wurtz-stannite AgCd2GaS4 | PBE0 | calculated largest E_g near the Fermi energy 2.885 eV | calculated gap between the highest occupied and lowest unoccupied levels 2.885 eV [experiment: optical gap = 2.15 eV (orthorhombic, 300 K)]
monoclinic Li2NiO3 (space group No. 12), (010) facet, 12.6 Å thick | PET-OMat-S (machine-learned potential) | surface formation energy 1.98 J/m^2
GeSi3C3Sn (space group Pm), Sb substituting for Sn, 1 in 4 | GGA-PBEsol | substitution energy 1.11 eV
Ti2AlN MAX phase, Ag_Al, 25% Ag-doped | AM05 | electronic density of states near the Fermi level (within about 0.4 eV) 0.482 states/eV per atom
rhombohedral SrLa3Rh8 (space group No. 160), neutral V_La (next to 1 La, 12 Rh and 3 Sr), 36-atom host supercell | HISS | electronic density of states near the Fermi level (within about 0.4 eV) 0.468 states/eV per atom
hexagonal Sc3Pd2Al4 (space group No. 174) | HSE06 hybrid DFT | mean atomic volume 17.9 Å³/atom
Sb2SeTe2 (space group P2/m), sheet, 2 layers | HSE12 | calculated direct band gap 0.877 eV [experiment: bulk Sb2SeTe2 (alloy, R-3m): band gap = 0.42 eV (98 K, FTIR)]
hexagonal BeLa3CrS7 (space group No. 173), neutral V_S (site 1 of 3), 24-atom host supercell | PBEsol+SOC (remark: not the ground state) | total spin magnetic moment of the cell 7.989 μ_B | largest atomic spin magnetic moment 3.420 μ_B | maximum absolute m_orb over all atomic sites 0.010 μ_B
K2NiF4-type Ca2SiO4, Sn_Ca, on 1 of 10 sublattice sites | r2SCAN meta-GGA | substitution energy 5.80 eV
orthorhombic Mn4FeNi3Ge4 (space group No. 44) | r2SCAN meta-GGA | electronic density of states near the Fermi level (within about 0.4 eV) 0.458 states/eV per atom | spin polarisation in the vicinity of the Fermi level -23.48 % | largest atomic spin magnetic moment 3.768 μ_B
monoclinic RhPO5 (space group No. 15) | HSE06 hybrid DFT (remark: doubtful: the run may have ended in a false, metastable or unconverged electronic or spin state) | electronic density of states near the Fermi level (within about 0.4 eV) 0.162 states/eV per atom | spin polarisation in the vicinity of the Fermi level -98.03 %
cubic Pd2P (space group No. 225), Zn_Pd, on 1 of 16 sublattice sites | r2SCAN meta-GGA | lattice parameter a 5.693 Å | average bond length at the dopant site (4 nearest neighbors) 2.468 Å | relative variation of the volume per atom 0.121 %
LaIrRhSb2 (space group P4/nmm) | SevenNet-l3i5 (machine-learned potential) | mean atomic volume 22.2 Å³/atom
cubic ZrNiCuZn (space group No. 216), Co_Ni, on 1 of 8 sublattice sites | r2SCAN meta-GGA | lattice parameter a 6.115 Å | average bond length at the dopant site (8 nearest neighbors) 2.659 Å | relative variation of the volume per atom 0.236 %
D4 AgSbTe2 | r2SCAN meta-GGA | E_form -0.10 eV atom⁻¹ [experiment: AgSbTe2 (Fm-3m): formation enthalpy = -44.5 kJ/mol (298 K, EMF)]
tetragonal Pd4Ag5 (space group No. 139) | PET-OMAD-S (machine-learned potential) | stiffness matrix element C44 69.56 GPa | Hill-averaged Poisson ratio 0.358 | polycrystalline longitudinal elastic wave velocity v_l 4.253 km/s | v_t (polycrystal) 2.002 km/s | Debye temperature from elastic constants 268.3 K
YPt4Ga2Al (space group R-3m), Zn substituting for Pt (4-fold site), 1 in 16 | r2SCAN meta-GGA | substitution energy 1.82 eV
Ra2AuO3 (space group Immm), (001) surface, 6.7 Å film | r²SCAN+SOC | surface formation energy 0.51 J/m^2
Ru2IrO6 (space group P-3m1), (0001) surface, 8.2 Å film | HSE06 hybrid DFT | electronic density of states near the Fermi level (within about 0.2 eV) 0.128 states/eV per atom
Np4As3P (space group Im-3m) | MACE-MPA-0 (machine-learned potential) | Debye temperature from elastic constants 140.8 K
Co2Ni3Cu (space group P4/mmm) | SevenNet-0 (machine-learned potential) | mean atomic volume 11.3 Å³/atom
monoclinic Si2CGe (space group No. 8), (010) facet, 10.0 Å thick | PET-MAD-S 1.6 (machine-learned potential) | surface formation energy 1.24 J/m^2
hexagonal Zr3C2Sn (space group No. 194), Hf_Zr (3-fold site), on 1 of 18 sublattice sites | r²SCAN+SOC | electronic density of states near the Fermi level (within about 0.4 eV) 0.263 states/eV per atom
monoclinic SrSnS2 (space group No. 11), (100) facet, 8.4 Å thick | r2SCAN meta-GGA | ionization energy 4.60 eV